V2IrRh [Cmmm], 2 + 2 superlattice by DFT (r2SCAN) -> density 12.23 g/cm3, mean nearest-neighbour distance 2.478 Å, lattice constant a 5.737 Å, b-axis lattice constant 6.708 Å, lattice parameter c 11.21 Å, average distance from Ir to its 13 nearest neighbors 2.726 Å
trigonal Ag₂YbLiSbP [P-3m1, #164], 2 + 2 superlattice by PET-OMat-S (machine-learned potential) -> formation energy from the elements -0.54 eV atom⁻¹
hexagonal MoO₃ [P6₃, #173] by r²SCAN-L -> volume per atom 12.2 Å3/atom [experiment: MoO3 (Pnma): volume 12.68 Å³/atom (diffraction)]
rhombohedral GaCu₂RuSc₄ [R-3m, #166] by SevenNet-0 (machine-learned potential) -> shear modulus (VRH average) 22.95 GPa, Hill-averaged Young's modulus 63.97 GPa, C11 132.7 GPa, C12 86.55 GPa, C13 81.08 GPa, C33 142.1 GPa
orthorhombic Sn₂Ag₃Cu₃ [Pmm2, #25], 1 + 1 superlattice by DFT (r2SCAN) -> formation energy from the elements 0.11 eV atom⁻¹
DyAsO4 [I41/amd] by hybrid DFT (HSE06) (remark: doubtful) -> calculated band gap 5.03 eV
orthorhombic TiZrSi₂ [Pmmm, #47] by DFT (LDA) -> formation energy from the elements -0.60 eV atom⁻¹
hexagonal YSiGe [P6/mmm, #191], 1 + 1 superlattice by DFT (r2SCAN) -> formation energy from the elements -0.53 eV atom⁻¹